DFT results

With DFT (r2SCAN), we obtain for PdAl2 in #225 (biaxially strained by +3.6% in the (001) plane) an average DOS within approximately ±0.2 eV of the Fermi level of 0.375 states/eV per atom, a ⟨v_F⟩ of 10.72 10⁵ m/s, an energy difference ΔE with respect to the unstrained lattice of 20.11 meV atom⁻¹ and a mean in-plane stress σ_∥ (positive = tensile) of 5.016 GPa.
With DFT (r2SCAN), we obtain for In3GaN2As2 in #156 an average DOS within approximately ±0.2 eV of the Fermi level of 0.090 states/eV per atom.
Calculations on Ir5Tl in Cmmm (on the lattice of Pt5Tl) with DFT-PBEsol yield an average DOS within approximately ±0.2 eV of the Fermi level of 1.184 states/eV per atom.
With DFT (r2SCAN), we obtain for Sr6AgN in #12 an average DOS within approximately ±0.2 eV of the Fermi level of 0.744 states/eV per atom.
With DFT (r2SCAN), we obtain for Y3PdCu2 in P4/mmm an average DOS within approximately ±0.2 eV of the Fermi level of 0.717 states/eV per atom, a direction-averaged ω_p of 4.961 eV, an intraband plasma frequency ω_p (E ∥ ab) of 5.292 eV, an ω_p ∥ c of 4.222 eV, an orientationally averaged ρλ figure of merit of 11.14 10⁻¹⁶ Ω m² and a bulk resistivity × MFP, basal plane of 9.956 10⁻¹⁶ Ω m².
Calculations on MgCdPt2In2 in #115 (biaxially strained by -1% in the (001) plane) with DFT (r2SCAN) yield an average DOS within approximately ±0.2 eV of the Fermi level of 0.393 states/eV per atom and a mean in-plane stress σ_∥ (positive = tensile) of -1.130 GPa.
Calculations on body-centered cubic columbium (biaxially strained by -1% in the (001) plane) with DFT (r2SCAN) yield an average DOS within approximately ±0.2 eV of the Fermi level of 1.460 states/eV per atom, a ⟨v_F⟩ of 5.814 10⁵ m/s, a direction-averaged ω_p of 9.345 eV, an intraband plasma frequency ω_p (E ∥ ab) of 9.396 eV, an ω_p ∥ c of 9.244 eV and an orientationally averaged ρλ figure of merit of 3.933 10⁻¹⁶ Ω m². Experimentally, unstrained Nb (Im-3m) has a plasma energy of 7.91 eV (from infrared Drude fit, optical), a plasma energy of 7.21 eV (from infrared Drude fit, optical) and a product of resistivity and mean free path of 3.7 10⁻¹⁶ Ω m² (the empirical constant of Goodman and Kuhn).
Calculations on Nb5Ni in #65 (biaxially strained by -1% in the (001) plane) with hybrid DFT (HSE06) yield an average DOS within approximately ±0.2 eV of the Fermi level of 0.707 states/eV per atom, an energy difference ΔE with respect to the unstrained lattice of 3.102 meV atom⁻¹ and a mean in-plane stress σ_∥ (positive = tensile) of -2.879 GPa.